Calculated properties

Compound & Symmetry & Functional & Volume [Å3/atom] & observed \\
\hline
GeS2 & I-42d & HSE06 & 49 & GeS2 (P21/c): volume = 25.78 Å³/atom (diffraction) \\
YAu3P2 & Cm & r²SCAN+rVV10 & 21 & - \\
TaRh6Sb & Pmma & r2SCAN & 15 & - \\
ordered W$_{0.5}$Mo$_{0.5}$Si$_{2}$ & P4/mmm & r2SCAN & 13 & - \\
perovskite TbCrO$_{3}$ & - & r2SCAN & 11 & - \\
ReIr & Pmma & r2SCAN & 14 & - \\
YRhTiO$_{5}$ & Cmc2$_{1}$ & r2SCAN & 13 & - \\
InSbO$_{3}$ & Pnma & r²SCAN+rVV10 & 14 & - \\
Ti$_{3}$Te$_{7}$ & P2$_{1}$/m & r²SCAN+rVV10 & 28 & - \\
MgBe$_{2}$H$_{6}$ & P2$_{1}$ & r²SCANh & 9 & - \\
TiMoN$_{2}$ & P6$_{3}$/mmc & r2SCAN & 10 & - \\
Li$_{3}$NbO$_{3}$ & Pmn2$_{1}$ & r2SCAN & 9 & - \\